1. La2Mn2Si2N (No. 137): r²SCAN volume 20 Å³ per atom
2. Mg3MnNi2 (No. 227): r²SCAN volume 16 Å³ per atom
3. Ba2Cu3O4Cl2 (No. 139): r2SCAN+rVV10 volume 19 Å³ per atom; vs experiment: volume = 19.10 Å³/atom (diffraction)
4. ZrTc2Te (No. 225): r2SCAN+rVV10 volume 17 Å³ per atom
5. Li3Al3O2(CN2)4 (No. 164): r²SCAN volume 9 Å³ per atom
6. MgAg2Sn (No. 225): r²SCAN volume 19 Å³ per atom
7. Na3Ta6W8H15 (No. 139): r²SCAN volume 11 Å³ per atom
8. ordered Mg0.8Hg0.2S (No. 12): r2SCAN+rVV10 volume 19 Å³ per atom
9. LaNiSi (I41md): r²SCAN volume 20 Å³ per atom
10. MgCd2In2 (No. 139): r²SCAN volume 23 Å³ per atom
11. NaMgSc3F12 (No. 143): r²SCAN volume 11 Å³ per atom
12. ZrCl3 (zirconium trichloride) (No. 193): r2SCAN+rVV10 volume 26 Å³ per atom; vs experiment: ZrCl3 (C2/m): volume = 40.84 Å³/atom (diffraction)
13. ZrNb2B2 (No. 59), no spin: r²SCAN volume 14 Å³ per atom
14. Cu2SiSe3 (No. 9): r²SCAN volume 21 Å³ per atom
15. Pa2W2O11 (No. 12): r²SCAN volume 20 Å³ per atom
16. MnTe (Cm): r²SCAN volume 28 Å³ per atom; vs experiment: MnTe (P63/mmc): volume = 26.62 Å³/atom (diffraction)
17. MgTi6Al (No. 187): PBE volume 17 Å³ per atom
18. Sc2ZnGa (Fm-3m): r²SCAN volume 18 Å³ per atom
19. Fe3NiSi4 (No. 146): r²SCAN volume 11 Å³ per atom
20. LiNi3Si (No. 160): r²SCAN volume 10 Å³ per atom
21. Ca5La4C (No. 160): PBE volume 36 Å³ per atom
22. BaMnVF6 (No. 146): PBE volume 16 Å³ per atom
23. half-Heusler TbPdSb: PBE volume 24 Å³ per atom
24. BaCuScSe3 (No. 12): vdW-DF3-opt2 volume 24 Å³ per atom
25. CsFeF3 (No. 15): r²SCAN volume 18 Å³ per atom; vs experiment: CsFeF3 (P63/mmc): volume = 16.31 Å³/atom (diffraction)
26. NiOBr (No. 59): r2SCAN+rVV10 volume 16 Å³ per atom
27. Ca2CuO2Br2 (No. 139): PBE volume 21 Å³ per atom; vs experiment: volume = 18.52 Å³/atom (diffraction)
28. ThSbI (Pnma), no spin: r2SCAN+rVV10 volume 33 Å³ per atom
29. U3Ni3Bi4 (No. 220): PBEsol volume 21 Å³ per atom
30. BiBO3 (bismuth orthoborate) (No. 160): optB86b-vdW volume 12 Å³ per atom; vs experiment: BiBO3 (P21/c): volume = 13.07 Å³/atom (diffraction)
31. Cs2MnCl4F2 (I4/mmm): r2SCAN+rVV10 volume 26 Å³ per atom
32. Mo3B2 (P4/mbm): r²SCAN volume 11 Å³ per atom